{"compound": "TiNb2Ru3 (110) surface", "space_group": "P4/mmm", "system": "10.7 Å film", "method": "DFT (LDA)", "computed band gap [eV]": 0.0}
{"compound": "TiNi5Cu2", "space_group": "I4/mmm", "system": "neutral copper vacancy, 32-atom cell, from the pure elements", "method": "DFT-PBEsol", "E_f [eV]": 1.6}
{"compound": "TiAuIn2", "space_group": "P4/mmm", "system": "neutral Au vacancy, 32-atom cell, from the pure elements", "method": "DFT-PBEsol", "E_f [eV]": 1.4}
{"compound": "Sc2Hf2Co3", "space_group": "R-3m", "method": "PET-OMat-S (machine-learned potential)", "polycrystalline shear modulus in the Voigt-Reuss-Hill approximation [GPa]": 49.16, "aggregate Young's modulus Y (VRH) [GPa]": 129.4, "second-order elastic constant C11 [GPa]": 178.5, "second-order elastic constant C12 [GPa]": 81.41, "second-order elastic constant C13 [GPa]": 90.22, "second-order elastic constant C33 [GPa]": 176.1}
{"compound": "MgYRh", "space_group": "Pnma", "system": "silver on the magnesium site, 1 in 8", "method": "DFT-r2SCAN", "ΔE_sub [eV]": 0.3}
{"compound": "MgYRh4Sb2", "space_group": "R-3m", "method": "DFT-PBEsol", "volume [Å³/atom]": 17}
{"compound": "WMo2S3Te3", "space_group": "Cm", "system": "2D sheet, 1 layer", "method": "r²SCAN+rVV10", "ΔHf [eV atom⁻¹]": -0.5}
{"compound": "Mg3HfTi2N6", "space_group": "C2/m", "method": "DFT-r2SCAN", "hole effective mass (harmonic mean over directions) [m_e]": 0.439, "polycrystalline shear modulus in the Voigt-Reuss-Hill approximation [GPa]": 160.8, "aggregate Young's modulus Y (VRH) [GPa]": 385.3, "ν_VRH": 0.198, "polycrystalline longitudinal sound velocity [km/s]": 8.559, "transverse acoustic velocity vT in polycrystalline form [km/s]": 5.254}
{"compound": "TaVFe", "space_group": "P4/nbm", "method": "MACE-MPA-0 (machine-learned potential)", "incompressibility [GPa]": 165}
{"compound": "c-zirconium(IV) nitride", "experiment": "a = 6.74 Å (powder)", "method": "DFT-r2SCAN", "length of lattice vector a [Å]": 6.777}
{"compound": "CrB-type scandium monosilicide", "space_group": "Cmcm", "system": "titanium on the scandium site, 1 in 14", "method": "vdW-DF", "D(E) averaged from about 0.4 eV below to about 0.4 eV above EF [states/eV per atom]": 0.551}
{"compound": "Co2Pt (100) surface", "space_group": "Pnma", "system": "5.1 Å film", "method": "DFT-r2SCAN", "D(E) averaged from about 0.2 eV below to about 0.2 eV above EF [states/eV per atom]": 0.770, "electron spin polarization in an energy window around EF [%]": -60.58, "largest local magnetic moment (spin contribution) [μ_B]": 2.182}
{"compound": "LaZnAl", "space_group": "Imm2", "system": "(100) surface, 9.2 Å film", "method": "DFT-HSE06", "workfunction [eV]": 3.4}
{"compound": "UTi2O6", "space_group": "C2/m", "system": "scandium on the titanium site, 1 in 8", "method": "DFT-r2SCAN", "remark": "doubtful", "D(E) averaged from about 0.4 eV below to about 0.4 eV above EF [states/eV per atom]": 0.253, "electron spin polarization in an energy window around EF [%]": 75.48}
{"compound": "antimony trisulfide", "space_group": "P21/m", "system": "2D sheet, 1 layer", "method": "HSE06+D3(BJ)", "valence band maximum below the vacuum level [eV]": 5.4}
{"compound": "NbNiAs", "system": "(100) surface slab, about 9 Å thick, with Ge for the outermost As", "method": "DFT-r2SCAN", "D(E) averaged from about 0.2 eV below to about 0.2 eV above EF [states/eV per atom]": 0.497}
{"compound": "BaZnAl3", "system": "(100) film, about 13 Å thick, with Mg for the outermost Zn", "method": "DFT-r2SCAN", "D(E) averaged from about 0.2 eV below to about 0.2 eV above EF [states/eV per atom]": 0.400}
{"compound": "BaMgGa", "space_group": "P4/nmm", "system": "tin on the gallium site, 1 in 8", "method": "DFT (LDA)", "remark": "doubtful: it includes the strain energy of another functional's geometry", "ΔE_sub [eV]": -0.8}
{"compound": "Fe3Pt2Ni (100) surface", "space_group": "C2/m", "system": "12.8 Å film", "method": "DFT-PBEsol", "surface formation energy [J/m²]": 1.8}
{"compound": "YAlSn2", "space_group": "P4/mmm", "system": "neutral native aluminum interstitial, 32-atom cell", "method": "DFT-PBEsol", "D(E) averaged from about 0.4 eV below to about 0.4 eV above EF [states/eV per atom]": 0.418}
{"compound": "Ba2MgAl7", "space_group": "P-4m2", "system": "neutral Al vacancy (site 3 of 5), 30-atom cell", "method": "DFT-r2SCAN", "average outward displacement of the defect's nearest neighbors [Å]": 0.042, "maximum displacement of a host atom from its unrelaxed position [Å]": 0.131}
{"compound": "ordered K0.2Na0.8I (100) surface", "space_group": "Immm", "system": "9.2 Å film", "method": "DFT-HSE06", "computed minimum direct energy gap [eV]": 4.216}
{"compound": "Ba2InO3F", "space_group": "P4/nmm", "system": "(100) surface, 6.2 Å film", "method": "MACE-MPA-0 (machine-learned potential)", "surface formation energy [J/m²]": 0.7}
{"compound": "Cu2SiS3 (110) surface", "space_group": "Cmc21", "system": "16.3 Å film", "method": "DFT-PBEsol", "surface formation energy [J/m²]": 0.5}
{"compound": "Zr2TiMoC4", "space_group": "P-1", "system": "P substituting for C (next to 2 Mo, 1 Ti and 3 Zr), 1 in 16", "method": "DFT-PBEsol", "D(E) averaged from about 0.4 eV below to about 0.4 eV above EF [states/eV per atom]": 0.326}
{"compound": "ZrCoSi", "space_group": "Pnma", "system": "(100) surface, 16.0 Å film", "method": "rev-vdW-DF2", "D(E) averaged from about 0.2 eV below to about 0.2 eV above EF [states/eV per atom]": 0.767}
{"compound": "CaMg3Bi3", "space_group": "R-3", "method": "DFT-PBEsol", "length of lattice vector a [Å]": 8.188, "c-axis length [Å]": 21.98}
{"compound": "BaPtZn (11-20) surface", "space_group": "P-6m2", "system": "8.8 Å film", "method": "HISS", "remark": "doubtful", "D(E) averaged from about 0.2 eV below to about 0.2 eV above EF [states/eV per atom]": 0.399}
{"compound": "TiPt4Ni3Si8", "space_group": "Pm", "method": "DFT-HSE06", "D(E) averaged from about 0.4 eV below to about 0.4 eV above EF [states/eV per atom]": 0.290}
{"compound": "Nb6SnGeC2", "space_group": "Amm2", "method": "PET-OMat-S (machine-learned potential)", "polycrystalline shear modulus in the Voigt-Reuss-Hill approximation [GPa]": 76.90, "aggregate Young's modulus Y (VRH) [GPa]": 201.8, "maximum zone-centre phonon frequency ω_max of the modelled cell [cm^-1]": 625.6, "mixing energy relative to Nb3SnC and Nb3GeC in the Cmcm structure [meV/atom]": 8.301, "ν_VRH": 0.312, "polycrystalline longitudinal sound velocity [km/s]": 5.877}
{"compound": "chalcopyrite CdSiSb2 (110) surface", "system": "6.7 Å film", "method": "WC", "electron affinity χ [eV]": 4.6}
{"compound": "Li2CaAg2P2 (10-11) surface", "space_group": "R-3m", "system": "3.6 Å film", "method": "DFT-HSE06", "valence band maximum below the vacuum level [eV]": 3.2}